DFT results

K2CrO4 [Pnma] by r2SCANh -> volume 16.4 Å³ per atom [observed: volume = 16.84 Å³/atom (diffraction)]
CdSiO3 [P21/c] by LAK -> enthalpy of formation -2.43 eV atom⁻¹ [observed: formation enthalpy = -1189 kJ/mol (monoclinic, 298 K)]
CaF2 [Fm-3m] by DFT-PBE -> calculated energy band gap 7.15 eV [observed: band gap = 12.1 eV (bulk)]
IrSe2 [Pnma, No. 62] by SCAN -> unit cell dimension a 20.986 Å, b 3.748 Å, lattice parameter c 5.943 Å [observed: a = 20.94, b = 3.74, c = 5.93 Å (diffraction, on the paper's own axes)]
defect stannite HgIn2Te4 by vdW-DF-cx -> shear modulus of a randomly oriented polycrystal 14.4 GPa, aggregate Young's modulus 37.2 GPa, polycrystalline Poisson's ratio ν 0.288, C11 41.8 GPa, C12 26.8 GPa, C13 22.0 GPa [observed: C11 = 43.1 GPa (defect stannite, single crystal, 77 K or room temperature, ultrasonic pulse superposition), C12 = 25.4 GPa (defect stannite, single crystal, ultrasonic pulse superposition), C13 = 21.8 GPa (defect stannite, single crystal, 77 K or room temperature, ultrasonic pulse superposition)]
hexagonal La2O3 by r2SCAN+rVV10 -> enthalpy of formation -3.74 eV atom⁻¹ [observed: formation enthalpy = -1793.7 kJ/mol (A-type, 298 K)]
Ca2InNbO6 [P21/c, No. 14] by DFT-HSE06 (remark: of the electrons alone, at long wavelengths) -> refractive index (RI) 2.03, n_max − n_min 0.0210
γ′-Fe4N by vdW-DF2 -> unit cell dimension a 3.882 Å [observed: a = 3.795 Å]
SrMn2As2 [P-3m1] by optB88-vdW -> Mn spin magnetic moment m_s 3.53 Bohr magnetons [observed: ordered moment = 3.6 μB (for Mn, give or take 0.2, at 5 K, by neutron diffraction, on a single crystal)]
Eu [Im-3m, No. 229] by vdW-DF3-opt2 -> longitudinal sound velocity 2.13 km s⁻¹, transverse sound velocity 1.22 km s⁻¹, Θ_D 111 K [observed: Eu (phase not stated): Debye temperature = 118 K (low-temperature limit (0 K))]
SrFe2As2 [I4/mmm] by BLYP -> unit cell dimension a 4.027 Å, lattice parameter c 12.547 Å [observed: a = 3.926, c = 12.375 Å (tetragonal ThCr2Si2 type, powder X-ray diffraction)]
Ag7PbP3S12 [P21/c] by RPBE (remark: it relaxed far from the starting structure) -> calculated direct band gap 1.79 eV